Crystal; Symmetry; System; Method; Calculated E_gap [eV]; experiment
SnGe2N4; Imma; -; r2SCAN+D3(BJ)-ATM; 1.19; -
tetragonal Mg3Sc2Ru; P4/mmm, No. 123; -; AM05; 0.00; -
rhombohedral InGa2BSb4; R3m, No. 160; -; hybrid DFT (HSE06); 0.00; -
tetragonal ordered Mg0.5Cd0.5GeP2; I-4, No. 82; -; PBEsol+D3(BJ); 1.30; -
tetragonal MgIn2Te4; I4/m, No. 87; -; WC; 0.82; -
tetragonal ordered In0.5Al0.5Te; I4/mcm, No. 140; -; SCAN+rVV10; 0.00; -
CdZn6S7; R3m; -; PBE0; 3.42; -
tetragonal TaNb2; P4/mmm, No. 123; -; DFT (r2SCAN); 0.00; -
Sc3ZnO; Pm-3m; -; DFT (r2SCAN); 0.00; -
cubic double perovskite Sr2AlTaO6; -; -; rSCAN; 4.14; -
monoclinic Sr4AsSe2I; P2/m, No. 10; -; hybrid DFT (HSE06); 1.29; -
orthorhombic GaBr; Cmcm, No. 63; -; HSE06+D3(BJ); 1.29; -
La2ScSn2; Immm; -; hybrid DFT (HSE06); 0.00; -
hexagonal PtNi5; P-6m2, No. 187; (0001)-plane biaxial strain: +0.75%; HSEsol; 0.00; -
orthorhombic B3AlSb3As; Amm2, No. 38; under 1.5 GPa pressure; hybrid DFT (HSE06); 1.10; -
tetragonal HfTiSi; P4/nmm, No. 129; under uniaxial strain of +0.8% in the [110] direction; DFT (LDA); 0.00; -
orthorhombic RuLiO3; Pmmm, No. 47; -; hybrid DFT (HSE06); 0.00; -
orthorhombic SnS; Cmc2_1, No. 36; (001)-plane biaxial strain: -4.5%; hybrid DFT (HSE06); 1.31; unstrained SnS (Pnma): band gap 1.01 eV (powder, diffuse reflectance spectroscopy)
cubic TiPdPtIn; F-43m, No. 216; -; BEEF-vdW; 0.00; -
cubic WRu2Cu; Fm-3m, No. 225; -; HSEsol; 0.00; -
orthorhombic Sr2MgBi2; Cmc2_1, No. 36; -; DFT (LDA); 0.44; -
monoclinic Pb2CdSe3; C2/m, No. 12; -; HISS; 0.97; -
orthorhombic BaScCuS3; Cmcm, No. 63; -; B3PW91; 2.17; optical gap 2.06 eV (at an unstated temperature, by diffuse reflectance, on a powder)
trigonal ordered Hf0.25Zr0.75Se1.5Te0.5; P3m1, No. 156; +1.5% (0001) biaxial strain, out-of-plane dimension fixed; DFT (LDA); 0.00; -